Calculated properties

Calculations on the Y2CuAl3(010) surface (Cm) (11.1 Å thick film) with DFT (r2SCAN) yield a work function of 3.84 eV.

With SevenNet-l3i5 (machine-learned potential), we obtain for Y2Mg3SiGe (P-1) an energy of mixing from Y2Mg3Si2 and Y2Mg3Ge2 in the C2/m structure of -0.419 meV/atom.

With hybrid DFT (HSE06), we obtain for a neutral missing yttrium atom (VY) in YRhBi2 (P4/nmm) (32-site supercell) a density of states within about 0.4 eV of the Fermi level of 0.521 states/eV per atom.

With vdW-DF3-opt2, we obtain for neutral tin on the nickel site (SnNi) in Ni2AuSn4 (R-3m) (28-site supercell) a density of states within about 0.4 eV of the Fermi level of 0.384 states/eV per atom.

With DFT (r2SCAN), we obtain for L21 DyAg2In a volume of 21.2 Å³/atom. Experimentally, DyAg2In (Fm-3m) has a volume of 20.62 Å³/atom (diffraction).

With hybrid DFT (HSE06), we obtain for NiPd5Sn8 (P1) (remark: doubtful: it includes the strain energy of another functional's geometry) an energy of mixing from Ni3Sn4 and Pd3Sn4 in the C2/m structure of 5.782 meV/atom.

Calculations on the ScAuIn(11-20) surface (P-6m2) (4.7 Å thick film) with DFT (r2SCAN) yield a work function of 4.08 eV.

With B1WC, we obtain for InSiTe3 (P-31m) a calculated widest gap near the Fermi level of 1.183 eV and a calculated gap between filled and empty levels of 1.183 eV.

Calculations on a sheet of Ge2Si10H3 (with F for the outermost H) with DFT (r2SCAN) yield an electron affinity of 6.14 eV.

Calculations on indium at the tin position (InSn) (next to 1 Ge and 3 Sn) in SnGe2 (Cm) (1/12 substitution) with DFT (r2SCAN) (remark: doubtful: the average over energy may be far from the value at the Fermi level itself, and can even change the other way) yield a density of states within about 0.4 eV of the Fermi level of 0.091 states/eV per atom.

Calculations on the LaAuCuGa2(110) surface (P4/nmm) (6.5 Å thick film) with DFT-PBEsol yield a work function of 3.85 eV.

Calculations on the Ru3Co3Ni2Al4(100) surface (P2/m) (12.1 Å thick film) with hybrid DFT (HSE06) (remark: doubtful: it includes the strain energy of another functional's geometry) yield a surface energy of 2.04 J/m2.

Calculations on TiVO4 (I41md) with hybrid DFT (HSE06) (remark: doubtful) yield a calculated band gap of 1.76 eV.

With GFN1-xTB (tight binding), we obtain for a neutral interstitial hydrogen atom (H(i)) in NbWMo2Se8 (Cm) (24-site supercell) a density of states within about 0.4 eV of the Fermi level of 0.619 states/eV per atom.

With DFT (r2SCAN), we obtain for zinc at the aluminum position (ZnAl) (site 4 of 5) in TiCuAl5 (R3m) (1/20 substitution) a lattice constant a of 2.809 Å, a lattice constant c of 47.34 Å, a mean distance from the doped site to its 12 nearest neighbours of 2.820 Å and a change in volume per atom of -0.203 %.

With r2SCAN+rVV10, we obtain for neutral interstitial aluminum (Al(i)) in MgPtAl (Pnma) (24-site supercell) a density of states within about 0.4 eV of the Fermi level of 0.304 states/eV per atom.